DFT results

[r²SCAN+rVV10] NaSrBiI₂ (P4/nmm): magnetic moment = 0.00 μ_B/atom
[DFT-r2SCAN] CsK₃Bi₃ (P6₃/m): ρ = 3.79 g/cc, E_hull (compound itself excluded from the hull) = 105 meV/atom, cohesive energy (E_coh) = 1.85 eV per atom, D(EF) = 0.48 per eV per atom
[DFT-PBEsol] Ca2MgWO6 (R3) (remark: without LO-TO splitting): highest-frequency Γ mode without LO–TO splitting = 828 cm-1 [experiment: Ca2MgWO6 (P21/c): highest zone-centre phonon 836 cm⁻¹ (powder, Raman)]
[r²SCAN+rVV10, for the best-conducting or the mean polarisation] Ca3BiF4 (P4/mmm): lowest plasmon energy (best-conducting or mean polarization) = 2.50 eV
[DFT-HSE06] Ga6S7 (P3m1): calculated minimum direct band gap = 2.56 eV, ρ = 3.50 g/cc
[time-dependent r²SCAN] Re₈RuAl₂Si₃ (P4/mmm): position of the main maximum of −Im(1/ε) in TD-DFT = 26.0 eV
[DFT-r2SCAN] LaPaN₂Se (P4mm), temperature: 300: four-phonon scattering rate of heat-carrying phonons normalized to their total rate at 300 K (Boltzmann equation, r2SCAN functional) = 6 %, phonon mean free path at which the normalized cumulative κL reaches 0.5 (BTE with r2SCAN, T = 300 K) = 51.9 nm
[DFT-r2SCAN] KCuThTe₃ (Cmcm): magnetic moment = 0.00 μ_B/atom
[r²SCAN, of the electrons alone, at long wavelengths] K4HgAs2 (R-3m): refractive index anisotropy (Δn) = 0.504, index of refraction = 2.176
[r²SCAN+rVV10] K₄Ti₃O₆F₄ (Fmm2): calculated minimum direct band gap = 1.03 eV
[r²SCAN+rVV10] TlFeS₂ (C2/m): formation energy = -0.56 eV per atom
[DFT-HSE06] Na₂(BF₄)(BH₄) (P1): calculated minimum direct band gap = 7.99 eV